Computed values

Q: What does the study of adsorption in HSE06+D4 (starting from r2SCAN's structures) give for tetragonal NiCuZn₂(1 0 2) in P4/mmm?
A: The O adsorption energy (HSE06+D4) is 0.47 eV, the N adsorption energy (HSE06+D4) is 0.80 eV and the E_ads(N) − E_ads(O) (HSE06+D4) is 0.33 eV.

Q: What does r2SCAN, against HSE06's band edges give for a H interstitial in trigonal BaZn₂As₂ in P-3m1?
A: The donor level below the CBM is 0.61 eV, the min(E_T − E_V, E_C − E_T) for the deepest defect level is 0.33 eV, the acceptor transition level relative to the valence band maximum is 0.33 eV and the H⁺ interstitial formation energy at the valence band edge is 1.17 eV.

Q: What does r2SCAN meta-GGA give for orthorhombic RbGd₂CuSe₄ in Cmcm?
A: The formation energy per atom is -1.7 eV/atom.

Task: estimate the r2SCAN meta-GGA result for monoclinic Hf₂Zr₂Co₂In₅ in P2/m.
Answer: incompressibility 102 GPa

Q: What does r2SCAN meta-GGA give for UNb2O7 in Cmcm (remark: the magnetic order is undecided)?
A: The magnetization M is 0.2 Bohr magnetons per atom.

Q: What does r2SCAN+rVV10 give for triclinic Ba₅La₃Ga₄O₁₆ in P1?
A: The formation energy per atom is -2.9 eV/atom.

Q: What does the study of a defect in DD-RSH-CAM (with r2SCAN+rVV10's lattice and size correction) give for a H interstitial in tetragonal ErZnAsO in P4/nmm (remark: 4f levels left out)?
A: The DD-RSH-CAM acceptor transition level of the defect relative to the valence band maximum is 0.64 eV, the depth of the deepest CTL from the closest band edge (DD-RSH-CAM functional) is 0.64 eV, the DD-RSH-CAM donor level of H_i below the conduction band minimum is 1.11 eV and the H⁺ interstitial formation energy for E_F at the top of the valence band (DD-RSH-CAM, chemical potential set by H₂ gas) is 1.40 eV.

Task: estimate the r2SCAN-L result for a C interstitial in C49 TiSi₂ in Cmcm.
Answer: binding energy E_b of one inserted C atom -2.38 eV, ΔV on adding one C atom 11.3 Å^3 and change in total magnetic moment of the cell on adding one C atom 0.00 μ_B

Task: estimate the r2SCAN meta-GGA result for a neutral O vacancy in triclinic CaZrGeO₅ in P-1 (O-rich limit).
Answer: E_f 4.1 eV

Task: estimate the r2SCAN meta-GGA result for RuTe2 in Pa-3.
Answer: volume per atom 22 Å^3/atom
As measured, it has a volume of 21.75 Å³/atom (diffraction).

Q: What does r2SCAN meta-GGA give for Ta4NiAl in P4/mcc?
A: The average vacancy-set energy is 2.93 eV.

Task: estimate the Slack's formula on r2SCAN+rVV10's elastic constants result for monoclinic KLuGe₂O₆ in C2/c.
Answer: κ_L (Slack, 300 K) 3.9 W/(m K)

Q: What does PBE0 give for tetragonal CrZr₈Si₇O₃₂ in I-4?
A: The crystallographic density D_x is 5.23 g/cm3 and the E_compound − E_competing phases is 82 meV/atom.

Task: estimate the HSE06 hybrid DFT result for rhombohedral ordered In₁.₅Al₀.₅O₃ in R-3.
Answer: calculated minimum direct energy gap 3.53 eV

Q: What does HSEsol give for MnIn15Te8S16 in Cm?
A: The formation energy per atom is -0.6 eV/atom.

Task: estimate the HSE06, as a correction to r2SCAN+rVV10 result for the (010) surface of wolframite-type MnMoO4 in P2/c.
Answer: IP (HSE06) 6.11 eV and E_vac − E_CBM (HSE06, most stable face) 3.96 eV

Task: estimate the r2SCAN meta-GGA result for a neutral O vacancy in lambda-LaBO₃ (O-rich limit).
Answer: E_f 6.4 eV

Task: estimate the r2SCAN+rVV10 result for tetragonal ordered In₀.₅Ga₀.₅N in I-42d.
Answer: incompressibility 170 GPa

Task: estimate the DFT (PBEsol) result for cubic YbAu₂In in Fm-3m.
Answer: crystallographic density D_x 13.93 g/cm3, E_compound − E_competing phases 2 meV/atom and DOS at the Fermi level 0.74 per eV per atom

Q: What does r2SCAN+U, at the ground state's structure give for SrGa2S4 in Fddd?
A: The Ce(III) 5d level depth below E_C (est.) is 1.03 eV.

Q: What does r2SCAN+rVV10 give for Bi3GeSe6 in Cmc21?
A: The volume per atom is 28 Å^3/atom.

Task: estimate the r2SCAN+rVV10 result for InSn2I5 in I4/mcm.
Answer: crystallographic density D_x 5.57 g/cm3, E_compound − E_competing phases 13 meV/atom and cohesive energy (E_coh) 2.59 eV/atom

Task: estimate the r2SCAN+rVV10 result for tetragonal Er₄ZnIn₃ in P4/mmm.
Answer: shear modulus 37 GPa and elastic modulus (E) 95 GPa

Q: What does r2SCAN meta-GGA give for HfMnNi6 in Fm-3m?
A: The formation energy per atom is -0.3 eV/atom.

Q: What does r2SCAN+rVV10 give for Rb2As3 in Fmmm?
A: The crystal elongation from the Wulff construction is 1.215, the Wulff shape flatness is 1.12, the average surface energy of the equilibrium crystal shape is 0.24 J m-2, the ΔE_f (5 nm particle) is -0.468 eV/atom and the Wulff shape sphericity Ψ is 0.86.

Task: estimate the r2SCAN meta-GGA result for monoclinic Bi₁₁CrF₃₆(1 0 -1) in C2.
Answer: E_surf 0.4 J m-2

Q: What does r2SCAN with spin-orbit coupling, by independent particles and with the shift to HSE06's gap give for MgZrN2 in I41/amd (gap: HSE06, wavelength: 589, thickness: 500)?
A: The polarization anisotropy of the absorption onset with spin-orbit coupling is 0.18 eV, the α at 589 nm with spin–orbit interaction is 0.04 per μm, the solar cell efficiency limit η_max at 500 nm absorber thickness including spin-orbit interaction is 6.9 % and the electronic part of the relative permittivity at the IPA level with spin-orbit effects is 7.38.

Task: estimate the r2SCAN meta-GGA result for orthorhombic Nb₃V in Cmcm.
Answer: crystallographic density D_x 7.98 g/cm3, E_compound − E_competing phases 58 meV/atom, cohesive energy (E_coh) 5.96 eV/atom and DOS at the Fermi level 1.09 per eV per atom

Q: What does r2SCAN meta-GGA give for a dilute solid solution of titanium in orthorhombic Hf₃InN in Cmcm?
A: The solution energy of Ti is -0.28 eV, the solution energy of Ti at the solubility limit is 0.06 eV and the lattice volume change per dissolved titanium atom is -4.0 Å^3.

Q: What does r2SCAN meta-GGA give for AgInTe2 in P-4m2?
A: The r2SCAN electronic dielectric constant is 10.48.
When AgInTe2 (I-42d) is measured, the electronic permittivity is 6.48 (300 K, E perpendicular to [111]).

Q: What does r2SCAN meta-GGA give for SrUO4 in Pbcm?
A: The crystal elongation from the Wulff construction is 1.194, the Wulff shape flatness is 1.04, the area fraction of the dominant facet family in the Wulff shape is 42 %, the average surface energy of the equilibrium crystal shape is 0.86 J m-2, the ΔE_f (5 nm particle) is -3.326 eV/atom and the Wulff shape sphericity Ψ is 0.92.

Task: estimate the a hydrogen-like model (on r2SCAN+rVV10's band mass) result for Sb on the Te site in chalcopyrite CuGaTe₂ in I-42d (remark: a hydrogen-like estimate).
Answer: min(E_T − E_V, E_C − E_T) for the deepest defect level 0.03 eV and dopant acceptor level above the VBM 0.03 eV